{"formula": "rocksalt gallium arsenide", "sg": "#225", "xc": "GGA-PBEsol", "bulk modulus [GPa]": 81, "measured": "GaAs (cubic, F-43m): bulk modulus = 75 GPa"}
{"formula": "HfSiO4", "sg": "P2", "xc": "r²SCAN", "volume [Å³ per atom]": 18.4, "measured": "HfSiO4 (I41/amd): volume = 10.73 Å³/atom (diffraction)"}
{"formula": "O8 P2 Te1", "sg": "#12", "xc": "r²SCAN", "remark": "doubtful: it includes the strain energy of another functional's geometry", "energy relative to the Pnnm structure [meV/atom]": 18.26}
{"formula": "scandium aluminate (ScAlO3)", "sg": "#161", "xc": "vdW-DF-C09", "mean electron mass [electron masses]": 3.28}
{"formula": "tungsten disulfide (WS2)", "case": "isolated sheet, in-plane strain: -2%, biaxial", "xc": "GGA-PBEsol", "ionization potential [eV]": 5.54}
{"formula": "γ-germanium telluride", "case": "under +6.75% shear between [001] and [010]", "xc": "rev-vdW-DF2", "mean distance to the nearest neighbour [Å]": 2.851, "shortest distance from Ge to its first shell of neighbours [Å]": 2.851, "longest distance from Ge to its first shell of neighbours [Å]": 3.362}
{"formula": "In6 N1 Sb5", "sg": "#157", "xc": "MACE-MPA-0 (machine-learned potential)", "energy of formation [eV per atom]": -0.04}
{"formula": "Al1 Mo2 Ta1 W4", "sg": "#123", "xc": "r²SCAN", "density of states within about 0.2 eV of the Fermi level [states/eV per atom]": 0.722}
{"formula": "ordered Mg0.2Zn0.8S0.6Se0.4", "sg": "#160", "xc": "GGA-PBE", "calculated smallest direct gap [eV]": 1.439}
{"formula": "H-phase Ti2SC", "xc": "GGA-PBEsol", "volume [Å³ per atom]": 12.1, "measured": "volume = 12.49 Å³/atom (diffraction)"}
{"formula": "Nowotny–Juza lithium zinc phosphide", "xc": "vdW-DF-C09", "bulk modulus [GPa]": 71}
{"formula": "Fe1 La2 Mn1 O6", "sg": "#148", "xc": "GGA-PBEsol", "remark": "not the ground state", "density of states within about 0.2 eV of the Fermi level [states/eV per atom]": 0.314, "spin polarisation near the Fermi level [%]": -99.86, "largest spin moment on one atom [μB]": 3.578}
{"formula": "MoGe", "sg": "P213", "xc": "GGA-PBE", "density of states within about 0.2 eV of the Fermi level [states/eV per atom]": 0.718}
{"formula": "Ti2WVSi4", "sg": "Pmmm", "xc": "PET-OMAD-S (machine-learned potential)", "remark": "without LO-TO splitting", "top optical phonon [cm⁻¹]": 413}
{"formula": "body-centered cubic lithium", "xc": "GGA-PBEsol", "density of states within about 0.2 eV of the Fermi level [states/eV per atom]": 0.484, "mean Fermi velocity [10⁵ m/s]": 8.342, "shear modulus (Hill average) [GPa]": 4.32, "Young's modulus (Hill average) [GPa]": 11.72, "elastic constant C11 [GPa]": 14.60, "elastic constant C12 [GPa]": 12.99, "measured": "shear modulus = 4.24 GPa, Young's modulus = 11.7 GPa (bcc), C11 = 13.5 GPa (bcc, 298 K), C12 = 11.44 GPa (bcc, single crystal, 298 K)"}
{"formula": "F10 Mg2 Ni1 Sr2", "sg": "#12", "xc": "r²SCAN", "net moment [μB per atom]": 0.13}
{"formula": "Nb1 O6 Ti1 V1", "sg": "#8", "case": "ε_biax = +3% in the (001) plane, all other strains zero", "xc": "GGA-PBE", "largest spin moment on one atom [μB]": 1.697, "energy relative to the unstrained cell [meV/atom]": 23.28, "mean in-plane stress, positive in tension [GPa]": 10.31}
{"formula": "ordered Sn0.5Ge0.5", "sg": "#186", "xc": "WC", "energy of formation [eV per atom]": 0.04}
{"formula": "Nb3Co3Ge2Si", "sg": "P-6", "xc": "RPBE", "remark": "doubtful", "net moment [μB per atom]": 0.09}
{"formula": "Hf2 N2 O1", "sg": "#2", "xc": "r²SCAN", "volume [Å³ per atom]": 12.4}
{"formula": "Co6 Ge3 Si3 Zr1", "sg": "#187", "case": "+1.6% [1-100] uniaxial strain, lateral dimensions fixed", "xc": "LDA", "density of states within about 0.4 eV of the Fermi level [states/eV per atom]": 0.678, "energy relative to the unstrained cell [meV/atom]": 3.297, "uniaxial stress, positive in tension [GPa]": 5.457}
{"formula": "Sr2CuSbO6", "sg": "Fm-3m", "xc": "r²SCAN", "density of states within about 0.2 eV of the Fermi level [states/eV per atom]": 0.309, "largest spin moment on one atom [μB]": 0.000}
{"formula": "Bi1 Cu1 In1 Zr1", "sg": "#129", "case": "(001) in-plane biaxial strain of -2%", "xc": "GGA-PBE", "remark": "doubtful", "strain normal to the (001) plane [%]": 2.149}
{"formula": "C1 Cd3 Te1", "sg": "#47", "case": "at 1 gigapascals", "xc": "PET-OMAD-S (machine-learned potential)", "volume [Å³ per atom]": 21.8}